1. Mg2SiO4 (Cmc21), Pd substituting for Si, 16.7% Pd: AK13 (remark: doubtful) computed widest gap near the Fermi level 3.388 eV; vs lab value: undoped Mg2SiO4 (forsterite, Pnma): band gap = 8.4 eV (single crystal)
2. cubic Ag4TeO4S (P2_13): HSE06 computed widest gap near the Fermi level 1.991 eV, computed gap between filled and empty levels 1.991 eV
3. orthorhombic In4Al4As3Sb5 (Fmm2): DD-r2SCANH computed widest gap near the Fermi level 1.038 eV, computed gap between filled and empty levels 1.038 eV
4. β-RbCO2, neutral missing carbon atom, 32-atom cell: PBEsol0 computed widest gap near the Fermi level 4.452 eV, computed gap between filled and empty levels 4.452 eV
5. Ga4TeS3 (Cm), As substituting for Te, 1 in 4: r2SCAN+D3(BJ) computed widest gap near the Fermi level 1.343 eV, computed gap between filled and empty levels 0.000 eV
6. TiGeO4 (Pmmm), N substituting for O (next to 3 Ge), 12.5% N: HSEsol computed widest gap near the Fermi level 2.512 eV, computed gap between filled and empty levels 2.512 eV, net spin moment of the cell 1 μB, largest spin moment on one atom 0.730 μB
7. In3Al2N5 (R-3m), neutral N vacancy (site 1 of 3), 70-atom cell: PBEsol+D3(BJ) computed widest gap near the Fermi level 1.305 eV, computed gap between filled and empty levels 0.000 eV; vs lab value: Al0.40In0.60N (alloy, P63mc): optical gap = 2.3 eV (film, 298 K, apparent gap, high residual carrier concentration, optical transmittance)
8. NaBeP (P63/mmc): DD-RSH-CAM computed widest gap near the Fermi level 2.360 eV, computed gap between filled and empty levels 2.360 eV
9. rhombohedral La6MoO12 (R-3): HSE06 computed widest gap near the Fermi level 3.919 eV, computed gap between filled and empty levels 3.919 eV
10. orthorhombic Sc5AlN6 (Pmmm): HSE06 computed widest gap near the Fermi level 1.168 eV, computed gap between filled and empty levels 1.168 eV
11. orthorhombic CsKCdPb (Ama2), barium-for-potassium substitution, 12.5% Ba: HSE06 computed widest gap near the Fermi level 0.407 eV, computed gap between filled and empty levels 0.000 eV
12. monoclinic Cd5ZnS3Te3 (Cm): HSE06 computed widest gap near the Fermi level 1.514 eV, computed gap between filled and empty levels 1.514 eV
13. rhombohedral ThOI2 (R3m), neutral missing iodine atom (site 2 of 2), 28-atom cell: r2SCAN+D3(BJ) computed widest gap near the Fermi level 2.051 eV, computed gap between filled and empty levels 0.000 eV
14. orthorhombic Cd2OS (Pnma), neutral missing cadmium atom (4-fold site), 32-atom cell: HSE06 (remark: doubtful: the moment doesn't fit the electron count, so bands are partly filled on this k-mesh) computed widest gap near the Fermi level 0.949 eV, computed gap between filled and empty levels 0.000 eV, net spin moment of the cell 0.505 μB, largest spin moment on one atom 0.160 μB
15. monoclinic GaAl4P2As3 (Cm): r²SCAN computed widest gap near the Fermi level 1.799 eV, computed gap between filled and empty levels 1.799 eV
16. trigonal Sc3In2AlN6 (P-3m1), neutral aluminum on the scandium site (site 1 of 2), 36-atom cell: HSE06 computed widest gap near the Fermi level 2.849 eV, computed gap between filled and empty levels 2.849 eV
17. orthorhombic KTaO3 (Cmmm), neutral missing oxygen atom (site 2 of 3), 40-atom cell: M05-2X (remark: doubtful: the moment doesn't fit the electron count, so bands are partly filled on this k-mesh) computed widest gap near the Fermi level 3.376 eV, computed gap between filled and empty levels 0.000 eV, net spin moment of the cell 1 μB, largest spin moment on one atom 0.124 μB; vs lab value: undoped KTaO3 (perovskite, Pm-3m): band gap = 3.5 eV
18. M-YTaO4 (C2/c), C substituting for O (3-fold site), 3.12% C: HSE06 computed widest gap near the Fermi level 2.570 eV, computed gap between filled and empty levels 2.570 eV, net spin moment of the cell 2 μB, largest spin moment on one atom 1.040 μB; vs lab value: undoped YTaO4 (C2/c): band gap = 5.0 eV (transmittance)
19. monoclinic BeP2 (C2/c), vanadium-for-phosphorus substitution (site 1 of 5), 1 in 16: DD-RSH-CAM computed widest gap near the Fermi level 1.257 eV, computed gap between filled and empty levels 1.257 eV, net spin moment of the cell 4 μB, largest spin moment on one atom 2.746 μB
20. tetragonal Cd2ZnSeTe2 (I-4m2): LDA computed widest gap near the Fermi level 0.362 eV, computed gap between filled and empty levels 0.362 eV
21. LiNbO3-type ZnSnO3 (R3c), Be substituting for Zn, 1 in 8: HSE12s computed widest gap near the Fermi level 3.666 eV, computed gap between filled and empty levels 3.666 eV; vs lab value: undoped ZnSnO3 (R3c): band gap = 3.4 eV
22. SnGe8Si3 (Pmm2): HSE06 computed widest gap near the Fermi level 0.711 eV, computed gap between filled and empty levels 0.711 eV
23. triclinic Ga3Al4As2Sb5 (P1), tin-for-aluminum substitution (site 3 of 4), 1 in 8: PBEsol computed widest gap near the Fermi level 0.386 eV, computed gap between filled and empty levels 0.000 eV
24. tetragonal InGaAl2N4 (I-4): PBEsol computed widest gap near the Fermi level 2.049 eV, computed gap between filled and empty levels 2.049 eV